DFT results

crystal & symmetry & system & measured & functional & remark & result \\
\hline
C15 NbCo2 & - & uniaxial strain ∥ [111]: +3% & - & DFT (PBEsol) & - & N(E) within ~0.2 eV of EF 1.600 states/eV per atom; ΔE vs. the undeformed cell 12.07 meV/atom; axial stress under uniaxial loading (tensile positive) 10.10 GPa \\
Ca4TeSeF4 & Cmmm & (001) in-plane biaxial strain of +3% & - & PET-OMAD-S (machine-learned potential) & - & volume 18.6 Å^3/atom \\
H6O2ICl & R3m & - & - & RPA@r2SCAN & - & alloy formation enthalpy from the R3m parent compounds H3OI and H3OCl 14.37 meV/atom \\
CsZn4P2As & P4/mmm & - & - & PBEsol+SOC & doubtful: differences from other cells or methods may come from unequal k-meshes, smearings or other settings & elastic tensor component C44 21.42 GPa \\
Mg4PtZnGe2 & P-6m2 & - & - & HSE06 hybrid DFT & without LO-TO splitting & top zone-centre optical mode 317 1/cm \\
MgZn3S2Te2 & R3m & - & - & DFT-LDA & - & calculated E_gap 0.33 eV \\
KTaP2 & I-42d & - & - & HSE06 hybrid DFT & - & calculated E_gap 1.18 eV \\
InBPSb & R3m & uniaxial strain ∥ [0001]: -0.5% & - & PBEsol on HSE06 bands+SOC & doubtful & longitudinal hole mobility μh (along the stress, T = 300 K) 382.9 cm²/Vs \\
La3NiAl5 & P-62m & - & - & r2SCAN meta-GGA & - & intrinsic resistivity at 300 K 94.9 μΩ cm \\
NiPtSn2 & P-3m1 & - & - & SevenNet-0 (machine-learned potential) & - & bulk modulus B 116 GPa \\
ZrSn2S2Se4 & P3m1 & uniaxial strain ∥ [0001]: -2.4% & - & DFT-LDA & - & ΔE vs. the undeformed cell 1.896 meV/atom; axial stress under uniaxial loading (tensile positive) -0.944 GPa \\
Pb4Sn2S2Te3Se & C2 & - & - & HSE06 hybrid DFT & - & volume 30.6 Å^3/atom \\
Ta2NbN3 & Amm2 & - & - & SevenNet-0 (machine-learned potential) & - & volume 11.0 Å^3/atom \\
Sn4TiS4Se6 & P3m1 & (0001) in-plane biaxial strain of +1.5% & - & rVV10 & - & calculated E_gap 0.18 eV \\
In3Te2S2 & C2/m & - & - & HISS & - & N(E) within ~0.4 eV of EF 0.193 states/eV per atom \\
HfTiAg & P4/nmm & - & - & vdW-DF-cx & - & N(E) within ~0.2 eV of EF 0.505 states/eV per atom \\
MnTiF6 & R-3 & at the lattice parameters of MnNiF6 & - & HSE06 hybrid DFT & - & largest on-site spin moment 4.430 μB \\
Sr2Co6Al3Ga & P-6m2 & - & - & vdW-DF & - & net magnetic moment μ 0.33 μB per atom \\
Pb4Ge3Sn & P3m1 & - & - & DFT (PBEsol) & - & bulk modulus B 38 GPa \\
AlGa3TiO8 & Cm & pressurized to 10 GPa & - & HSE06 hybrid DFT & - & calculated direct band gap 4.480 eV \\
PtGe2 & Pnnm & - & band gap 0 eV (metallic, no gap) & HSE12s & - & calculated E_gap 0.00 eV \\
KScHf2O6 & Imm2 & - & - & AM05 & - & hole effective mass (harmonic mean over directions) 1.144 mₑ \\
Ta & Im-3m & uniaxial strain ∥ [111]: -1.2% & unstrained Ta (Im-3m): volume 18.06 Å³/atom (diffraction) & spline MEAM (force field) & - & volume 18.3 Å^3/atom \\
CoAl4 & R-3m & - & - & DFT (PBEsol) & - & volume 14.5 Å^3/atom \\